crystal, symmetry, case, theory, atomic volume [Å3/atom], observed
HfCo2B2, I4/mmm, -, MACE-MPA-0 (machine-learned potential), 10.0, -
NaPtPS4, I4/mcm, at 0.5 GPa, r2SCAN, 23.2, -
Ni2VZn, No. 123, -, PBEsol, 11.5, -
HfP2Sc, No. 123, -, r2SCAN+SOC, 18.2, -
Ga2S2Te, I41md, +1.5% uniaxial strain along [100], PBEsol, 25.4, -
AgBr6Na2Y, No. 146, -, HSE06, 32.5, -
Cs2I4Se, No. 139, (001)-plane biaxial strain: +3%, PET-OMAD-S+D3(BJ) (machine-learned potential), 45.8, -
ZrS, P4/nmm, -, HSE06, 17.7, volume 19.88 Å³/atom (diffraction)